DFT results

compound	symmetry	system	method	remark	result	expt.
Ga5P2As3	Imm2, No. 44	-	GFN1-xTB (tight binding)	-	atomic volume 23.3 Å3/atom	-
GaAlP2	R3m	-1.5% uniaxial strain along [1-100]	PET-OMAD-S (machine-learned potential)	-	atomic volume 20.1 Å3/atom	-
HfTi4C2N3	R3m, No. 160	under biaxial strain of +1% in the (0001) plane, other dimensions fixed	PBEsol	-	electronic density of states near the Fermi level (within about 0.2 eV) 0.290 states/eV per atom; E(ε) − E(0) 4.028 meV atom⁻¹; mean in-plane stress σ∥ (positive = tensile) 6.518 GPa	-
SnSSe	P-3m1, No. 164	-	LDA	-	calculated Eg (direct) 1.068 eV	-
FePd	Pm-3m, No. 221	-	MACE-MPA-0 (machine-learned potential)	not the ground state	atomic volume 14.4 Å3/atom	-
WMoRu6	P-6m2, No. 187	-2% (0001) biaxial strain	PBE	-	electronic density of states near the Fermi level (within about 0.2 eV) 0.965 states/eV per atom	-
SrCaRu2O6	I-42m, No. 121	+1.5% (100) biaxial strain	PBE	-	electronic density of states near the Fermi level (within about 0.2 eV) 0.419 states/eV per atom; spin polarization near the Fermi level -52.94 %; maximum local spin moment 1.374 Bohr magnetons; E(ε) − E(0) 4.118 meV atom⁻¹; mean in-plane stress σ∥ (positive = tensile) 3.874 GPa	-
GaAlBN3	P3m1, No. 156	external pressure of 10 GPa	HSE06	-	calculated energy gap 4.10 eV	-
Na6S5O	P3, No. 143	-	MACE-MPA-0 (machine-learned potential)	without LO-TO splitting	ω_max(Γ) 669 1/cm	-
Sc5AlN6	C2/m, No. 12	-	PBE	-	calculated Eg (direct) 0.711 eV	-
CrNiSe2	P-3m1, No. 164	under uniaxial strain of +1.6% in the [1-100] direction	PBEsol	-	atomic volume 15.6 Å3/atom	-
In2GaAl4P7	Imm2	-1% biaxial strain in the (001) plane	PBE	-	distance from indium to the furthest atom in its first coordination sphere 2.556 Å; strain along the (001) plane normal 0.967 %	-
Na4FeO3	Cc, No. 9	ferromagnetic (001) sheets with alternating magnetization	PBEsol	-	atomic volume 14.8 Å3/atom	Na4FeO3 (Cc): volume 14.99 Å³/atom (diffraction)
TiN	-	-0.75% (110) biaxial strain	PBE	without LO-TO splitting	ω_max(Γ) 528 1/cm	-
In2PAs	P-4m2, No. 115	+2.25% (001) biaxial strain	PET-OMat-S (machine-learned potential)	-	frequency of the lowest Γ-point optical mode (negative values denote imaginary frequencies) 60.25 1/cm	-
ZrTi3Si4	Pm, No. 6	under biaxial strain of -3% in the (001) plane, other dimensions fixed	PBE	-	electronic density of states near the Fermi level (within about 0.2 eV) 0.307 states/eV per atom; E(ε) − E(0) 34.12 meV atom⁻¹; mean in-plane stress σ∥ (positive = tensile) -12.11 GPa	-
Mo2CuNiAl8	P4/mmm, No. 123	-3.6% (100) biaxial strain	r2SCAN	-	atomic volume 16.7 Å3/atom	-
CoNi2Al	R3m, No. 160	-	PBE	doubtful	electronic density of states near the Fermi level (within about 0.2 eV) 1.210 states/eV per atom	-
TiTaGe2	Pmm2, No. 25	+2% (100) biaxial strain	PBEsol	-	atomic volume 16.4 Å3/atom	-
Mn2Fe3CoNi4	P4mm, No. 99	-	MACE-MPA-0 (machine-learned potential)	-	elastic constant C44 120.8 GPa; VRH Poisson's ratio 0.255; polycrystalline longitudinal sound velocity 5.305 km/s; polycrystalline transverse sound velocity 3.042 km/s; Debye temperature from elastic constants 446.1 K	-
Ta3NbC4	R-3m, No. 166	under biaxial strain of +3% in the (0001) plane, other dimensions fixed	PBE	-	calculated energy gap 0.00 eV	-
Ca2CdGeO5	Pmm2, No. 25	[100]–[001] shear strain: +4.5%	PET-OMAD-S (machine-learned potential)	-	E(ε) − E(0) 0.905 meV atom⁻¹; shear stress component 0.323 GPa	-
Hf2MnCo	I4/mmm	-	RPBE	-	total magnetic moment per atom 0.05 μ_B/atom	-
NiHgF3	Pm-3m, No. 221	ferromagnetic (001) sheets with alternating magnetization	LDA	-	electronic density of states near the Fermi level (within about 0.4 eV) 0.592 states/eV per atom; maximum local spin moment 1.503 Bohr magnetons; E − E(FM start) -108.8 meV per Ni atom	-
B2 TiRu	Pm-3m, No. 221	-	PBEsol	-	atomic volume 14.1 Å3/atom	volume 14.47 Å³/atom (diffraction)
BaSrHf2O6	P4/mmm	+3.6% shear strain between [110] and [001]	r2SCAN	doubtful	hole effective mass (harmonic mean over directions) 1.283 m_0	-
RbYCr2O6	P4/mmm, No. 123	under uniaxial strain of -3.6% in the [100] direction	PBE	-	density of states at the Fermi level 0.498 states/eV per atom; spin polarization near the Fermi level 100 %; maximum local spin moment 1.610 Bohr magnetons; E(ε) − E(0) 9.690 meV atom⁻¹; uniaxial stress (tension positive) -6.962 GPa	-
W3MoS8	P-6m2, No. 187	-	PBE+D3(BJ)	-	mass per unit volume 7.204 g/cm3; ⟨dNN⟩ 2.406 Å; a 3.152 Å; unit-cell edge length c 24.22 Å; mean bond length between the Mo site and its 6 nearest neighbours 2.400 Å	-
Sc2In2AlN5	R3m, No. 160	under uniaxial strain of -1.5% in the [0001] direction	PBEsol	-	electron effective mass 0.41 m_0	-
WMoSe2Te2	P3m1, No. 156	+1.5% (0001) biaxial strain	GW (G0W0@PBE)	-	calculated energy gap 0.91 eV	-
Co2NI	P3m1	-	MACE-MPA-0 (machine-learned potential)	-	elastic constant C44 20.60 GPa; VRH Poisson's ratio 0.337; polycrystalline longitudinal sound velocity 3.366 km/s; polycrystalline transverse sound velocity 1.667 km/s; Debye temperature from elastic constants 220.2 K	-
15R-SiC	-	-	PBE	-	atomic volume 10.5 Å3/atom	SiC (P3m1): volume 10.35 Å³/atom (diffraction)